First-principles data

| Formula | Space group | Functional | Volume per atom [Å³/atom] | expt. |
|---|---|---|---|---|
| BaAg2S2 | P-3m1, trigonal | r2SCAN+rVV10 | 24 | volume 23.97 Å³/atom (diffraction) |